V3GaO6 (R3) was studied in HISS (remark: doubtful), where its computed band-gap energy equals 3.33 eV. MgCdHg2Se4 (P3m1) was studied in WC (remark: doubtful: it includes the strain energy of another functional's geometry), where its E_f equals -0.55 eV per atom. Within MS1, LiNbO3-type lithium tantalate (+3% uniaxial strain parallel to [0001]) (remark: doubtful: the cell may not be fully relaxed) is found to have a computed band-gap energy of 4.23 eV. Measurements on unstrained LiTaO3 (R3c) find a band gap of 4.7 eV. manganese tungstate (P-1) was studied in DFT-r2SCAN (remark: not the ground state), where its V/N equals 11.4 Å3/atom. Experiment gives MnWO4 (P2/c) a volume of 11.53 Å³/atom (diffraction). CaAg2GeS4 (I222) was studied in DFT (LDA), where its E_f equals -0.80 eV per atom. Within DFT-HSE06, BeCdZn2S4 (R3m) is found to have a computed band-gap energy of 2.87 eV. Within DFT-HSE06, potassium dichloroiodate (P6_3/mmc) is found to have a computed smallest valence-to-conduction band gap at the same k-point of 3.185 eV. Within DFT-r2SCAN, Sc6CoO12 (R-3) is found to have an E_f of -3.12 eV per atom. HfRuNiAl (F-43m) was studied in DFT-HSE06 (remark: without LO-TO splitting), where its highest optical phonon frequency at Γ equals 280 cm-1. BSi2As (I-42d) (under biaxial strain of -0.75% in the (001) plane) was studied in DFT-r2SCAN, where its total energy per atom referenced to zero strain equals 1.346 meV atom⁻¹ and its avg. in-plane stress (+ = tension) equals -1.804 GPa. GaB2P3 (Imm2) was studied in DFT (LDA), where its computed band-gap energy equals 0.36 eV. Mg2Zn5S7 (R3m) was studied in DFT-PBEsol (remark: without LO-TO splitting), where its highest optical phonon frequency at Γ equals 413 cm-1. CuTlI4 (I-4) was studied in N12 (remark: doubtful: it relaxed to a cell whose proportions differ from the given one's by over 8%), where its CBM effective mass equals 0.84 m_e. Within PET-OMAD-S (machine-learned potential), 2H-CuAlO2 (P63/mmc) (-3% uniaxial strain along [1-100]) is found to have a total energy per atom referenced to zero strain of 7.697 meV atom⁻¹ and a σ (uniaxial, tension positive) of -8.395 GPa. SnPt2S2Te3Se (Cm) was studied in HSE06+D3(BJ) (remark: doubtful: it relaxed to a cell whose proportions differ from the given one's by over 8%), where its N(E) within ~0.4 eV of E_F equals 0.163 states/eV per atom and its excess enthalpy over a mechanical mixture of C2/m SnPt2S2Se4 and C2/m SnPt2S2Te4 equals 27.13 meV atom⁻¹. PtAlF6 (C2/m) was studied in DFT-r2SCAN (remark: doubtful: it includes the strain energy of another functional's geometry), where its E_f equals -2.41 eV per atom.